PET-OMat-S (machine-learned potential) run on La3CuPbSe7 [P63] finished: compression modulus = 43 GPa
LDA (VWN) run on Pb2SeTe [No. 31] finished: theoretical lowest direct bandgap = 0.413 eV [lab value: PbSe0.5Te0.5 (alloy, Fm-3m): band gap = 0.3 eV (300 K, optical gap)]
PBEsol run on AsB3P2 [No. 25], at 8 GPa finished: lowest optical-branch frequency at the BZ center (negative for an imaginary mode) = 146.1 cm⁻¹
PBEsol run on I6RbTa [No. 166] (remark: doubtful: it relaxed to a cell whose proportions differ from the given one's by over 8%) finished: stiffness matrix element C44 = 6.40 GPa
PBEsol run on Ag2GeMgTe4 [No. 1] finished: configurational energy (I-42m ordering taken as zero) = 0.993 meV per atom
PET-MAD-S 1.6 (machine-learned potential) run on Au4AgGa [Cmmm] finished: volume = 17.4 A^3/atom
MACE-MPA-0 (machine-learned potential) run on Al7As2N5 [No. 160] finished: formation energy from the elements = -0.96 eV per atom
PBEsol run on Pb4Se5Sn [No. 166] finished: volume = 28.0 A^3/atom
rev-vdW-DF2+SOC run on Ca2I6Mn [No. 162], at 2 GPa finished: net magnetic moment μ = 0.56 μ_B/atom
HSE06 run on Sn4CdS4Te [I4/m] finished: theoretical lowest direct bandgap = 1.160 eV
PBEsol run on Ag2Ba2GaPbZn4 [No. 5], -1.6% [010] uniaxial strain finished: density of states within about 0.2 eV of the Fermi energy = 0.459 states/eV per atom, E_strained − E_unstrained = 0.773 meV per atom, σ (uniaxial, tension positive) = -0.735 GPa
SCAN+rVV10 run on PPdRh [No. 129] finished: density of states within about 0.2 eV of the Fermi energy = 0.158 states/eV per atom
HISS run on As2C2F12N2Te4 [No. 14], at 4 GPa finished: theoretical lowest direct bandgap = 2.005 eV
PBEsol run on CuGa4Ir3La2 [No. 115], (110) biaxial strain, ε = -1% finished: volume = 18.4 A^3/atom
AM05 run on Ni2In-type strontium fluoride [No. 194] finished: onset of the high-absorption region (α ≥ 10/μm) = 7.623 eV, reflectance at 589 nm = 5.424 %, n at 589 nm = 1.607, imaginary part of the refractive index at 589 nm = 0.000, n at 193 nm = 1.837, imaginary part of the refractive index at 193 nm = 0.023 [lab value: SrF2 (phase not stated): refractive index = 1.435 (at 589 nm, 8-coordinate polymorph)]
SevenNet-0 (machine-learned potential) run on molybdenum mononitride [No. 194] finished: modulus of rigidity (Hill average) = 118.5 GPa, Young's modulus E in the Hill approximation = 319.0 GPa, stiffness matrix element C11 = 456.4 GPa, stiffness matrix element C12 = 285.5 GPa, stiffness matrix element C13 = 223.8 GPa, stiffness matrix element C33 = 769.8 GPa [lab value: MoN (P63mc): shear modulus = 190 GPa (ultrasonic sound velocities)]
PBEsol run on AlKSe2 [No. 140], (001)-plane biaxial strain: +2.4%, cell clamped out of plane (remark: doubtful) finished: mh* (harmonic average over directions) = 1.228 m0
BEEF-vdW run on Ba2CoO6Os [No. 225] (remark: not the ground state) finished: theoretical band gap = 0.00 eV
PBEsol run on Sc3Co2Zn [P4/mmm] (remark: not the ground state; doubtful) finished: density of states within about 0.2 eV of the Fermi energy = 0.649 states/eV per atom, modulus of rigidity (Hill average) = 45.72 GPa, Young's modulus E in the Hill approximation = 120.4 GPa, stiffness matrix element C11 = 163.8 GPa, stiffness matrix element C12 = 92.69 GPa, stiffness matrix element C13 = 81.90 GPa
PET-OMat-S (machine-learned potential) run on CoFe4Pt3 [No. 12] finished: lowest optical-branch frequency at the BZ center (negative for an imaginary mode) = 69.66 cm⁻¹
WC run on CrFe3 [No. 187] finished: density of states within about 0.2 eV of the Fermi energy = 1.344 states/eV per atom, average Fermi velocity = 2.677 10⁵ m/s, ΔE relative to R-3m = -0.37 meV per atom
r²SCAN run on Ge4ScTiZr4 [No. 83], at the lattice parameters of ScZr4TiSi4 finished: density of states within about 0.2 eV of the Fermi energy = 0.848 states/eV per atom, modulus of rigidity (Hill average) = 91.26 GPa, Young's modulus E in the Hill approximation = 227.4 GPa, stiffness matrix element C11 = 260.2 GPa, stiffness matrix element C12 = 94.66 GPa, stiffness matrix element C13 = 99.22 GPa
PBEsol+D3(BJ) run on Ag4Al3Ca2Mg [No. 115] (remark: doubtful: it includes the strain energy of another functional's geometry) finished: formation energy from the elements = -0.21 eV per atom
HSE06+D3 run on C14H24Si2 [No. 12] (remark: doubtful) finished: electron effective mass m* = 2.33 m0